DFT results

1. Pt2Si3V (Pmc21): DFT-LDA unit-cell edge length a 3.450 angstrom, b-axis lattice constant 9.006 angstrom, c-axis lattice parameter 5.376 angstrom
2. B8HfMoZr2 (Pmmm): SevenNet-0 (machine-learned potential) bulk modulus B0 260 GPa
3. Cu2LaSi2(1 0 0) slab (I4/mmm), 6.2 Å thin film: DFT (PBEsol) surface formation energy 1.65 J/m2
4. L10 CuNi (P4/mmm): DFT (PBEsol) unit-cell edge length a 2.465 angstrom, c-axis lattice parameter 3.547 angstrom, density 9.418 g/cm^3, average nearest-neighbor distance ⟨dNN⟩ 2.465 angstrom, minimum nearest-neighbour distance 2.465 angstrom
5. delafossite CuGaO2 (R-3m): r2SCAN meta-GGA calculated VBM–CBM gap 1.30 eV [observed: band gap = 2.55 eV (powder, optical absorption)]
6. AlCl2CrO2 (Pmm2): PBE0 calculated largest eigenvalue gap in the neighborhood of the Fermi level 4.494 eV, calculated gap between the highest occupied and lowest unoccupied levels 4.494 eV, largest local magnetic moment (spin contribution) 2.896 μ_B
7. CoNi2PtSi4 (P21/m), Zn dopant on a Si site (ZnSi) (next to 2 Co, 3 Ni, 1 Pt and 2 Si), x_Zn = 12.5%: DFT (PBE) density of states within about 0.4 eV of the Fermi energy 0.325 states/eV per atom
8. CdMgTe2 (P3m1): DFT (PBEsol) (remark: doubtful) relative permittivity εr (electronic contribution, averaged over directions) 6.923, mean long-wavelength refractive index 2.631